Computed values

PtPbSbO6 [P312]
functional: optB88-vdW
V/N: 13.7 Å³ per atom

Ta$_5$Mn [P4/mmm]
functional: MS-PBEl
V/N: 16.5 Å³ per atom

Pt$_2$AgS$_3$ [P$\bar{3}$m1]
functional: HSE06 hybrid DFT
V/N: 19.0 Å³ per atom

Zr$_2$AlIn [Pmmm]
functional: HSE06 hybrid DFT
V/N: 20.5 Å³ per atom

Cu3Au-type HfPt$_3$
functional: r2SCAN meta-GGA
V/N: 16.1 Å³ per atom
measured: HfPt3 (P63/mmc): volume 15.83 Å³/atom (diffraction)

TiPtSSe$_3$ [Pm]
functional: rVV10
V/N: 21.6 Å³ per atom

Si$_5$Ge$_3$Sn$_2$ [R3m], P = 4 GPa
functional: SCAN+rVV10
V/N: 22.2 Å³ per atom

Sr$_2$AlGeP [P2$_1$/m]
functional: DFT (PBEsol)
V/N: 26.2 Å³ per atom

GaAl$_3$BAs$_5$ [R3m], -2.25% equibiaxial strain in (0001)
functional: HSE06 hybrid DFT
V/N: 20.4 Å³ per atom

WP2 [Cmc21], -2% biaxial strain in the (100) plane
functional: HSEsol+SOC
V/N: 13.9 Å³ per atom
measured: unstrained WP2 (Cmc21): volume 14.64 Å³/atom (diffraction)

PtZr$_3$SSe$_7$ [P3m1]
functional: HSE06+D3(BJ)
V/N: 22.5 Å³ per atom

Mg2Zr2Cd [I4/mmm]
functional: r2SCAN+rVV10+SOC
V/N: 21.7 Å³ per atom